* tungsten ditelluride, isolated sheet: PBEsol unit cell dimension a 3.495 Å, ⟨dNN⟩ 2.711 Å, vertical height h between the lowest and highest atoms 3.622 Å, average distance from Te to its 3 nearest neighbors 2.711 Å
* Cu4Cd2Sn2Te7S (space group Cm): PET-OMAD-S (machine-learned potential) shear modulus (VRH average) 17.57 GPa, Young's modulus E in the Hill approximation 47.20 GPa, maximum zone-centre vibrational frequency of the computational cell 279.2 1/cm, mixing energy relative to Cu2CdSnTe4 and Cu2CdSnS4 in the I-42m structure 11.35 meV/atom, ν (Hill average) 0.343, isotropic aggregate VP 3.495 km s⁻¹
* zirconium diselenide (space group Pca21), (100) facet, 6.7-Å-thick slab: PBE (remark: doubtful: it includes the strain energy of another functional's geometry) surface energy σ 0.70 J m-2
* Nb3W intermetallic (space group Fm-3m), (110) facet, 4.6-Å-thick slab: PW91 density of states N(E) averaged over approximately EF ± 0.2 eV 1.394 states/eV per atom
* PdSeS (space group P212121), (010) facet, 5.8-Å-thick slab: PBEsol calculated direct band gap 0.851 eV; vs experiment: bulk PdSeS (alloy, Pbca): band gap 0.65 eV
* IrSi2, (111) film, about 10 Å thick: r2SCAN electron work function 5.20 eV
* Ga2Al2SbAs3 (space group Fmm2): PBEsol cell volume per atom 24.2 Å3/atom
* yttrium niobate (space group P2/c): rVV10 hole eff. mass (directional harmonic avg.) 1.732 mₑ